Task: estimate the GGA-PBEsol result for a sheet of ZnCl₂ (biaxial strain ε∥ = -0.75%).
Answer: lowest optical phonon at the zone centre (negative if imaginary) 126.0 cm⁻¹

Task: estimate the HSE result for PtAgRu6 [P2/m].
Answer: lowest optical phonon at the zone centre (negative if imaginary) 67.35 cm⁻¹

Task: estimate the r²SCAN result for tetragonal Li₈Sn [I4/mmm].
Answer: volume 19.5 Å³/atom

Q: What does r²SCAN give for cubic Cd₂Si [Fm3̄m]?
A: The formation energy is 0.21 eV/atom.

Q: What does GGA-PBEsol give for cubic CaTiF₆ [Fm3̄m] (+2% (001) biaxial strain, out-of-plane dimension fixed)?
A: The energy relative to the unstrained cell is 6.715 meV/atom and the mean in-plane stress, positive in tension is 2.914 GPa.

Q: What does HSE give for rhombohedral Ag₂TiWO₆ [R3] (same cell size and shape as Ag₂HfWO₆)?
A: The calculated smallest direct gap is 3.735 eV.

Task: estimate the DD-r2SCANH result for monoclinic Se₂S [P2₁] (at p = 8 GPa).
Answer: calculated smallest direct gap 1.746 eV

Task: estimate the r²SCAN result for CoCu3 [Cmmm] (on the lattice of CoPt3).
Answer: net magnetic moment 0.50 μB/atom

Task: estimate the MACE-MPA-0 (machine-learned potential) result for Mg2Cd2SeTe3 [Amm2].
Answer: formation energy -0.74 eV/atom

Task: estimate the HSE result for tetragonal In₃PAs₂ [I4̄m2].
Answer: calculated band gap 0.70 eV
Experiment gives In3PAs2 (alloy, F-43m) a band gap of 0.7 eV (0 K, transmission edge and photoluminescence).

Q: What does r2SCAN+rVV10 give for rhombohedral In₃Ga₂AsSb₄ [R3m]?
A: The volume is 30.9 Å³/atom.

Task: estimate the optPBE-vdW result for PtNi [Pmmn].
Answer: net magnetic moment 0.54 μB/atom
Experiment gives Ni0.5Pt0.5 (alloy, Fm-3m) a saturation moment per atom of 0.22 μB (average moment per atom).

Task: estimate the GW (G0W0@r2SCAN) result for monoclinic Mg₂Cd₄Se₂S₃Te [Cm] (shear strain of +3.6% between the [100] and [010] directions).
Answer: calculated smallest direct gap 2.181 eV

Task: estimate the HSE result for TaV2C2 [Immm].
Answer: formation energy -0.71 eV/atom

Task: estimate the r2SCAN+rVV10 result for tetragonal CoPd₅Si₃ [I4̄m2].
Answer: volume 14.5 Å³/atom

Q: What does GGA-PBEsol give for trigonal Mg₂Cu [P3̄m1]?
A: The volume is 18.2 Å³/atom.
In the lab, Mg2Cu (Fddd) shows a volume of 18.22 Å³/atom (diffraction).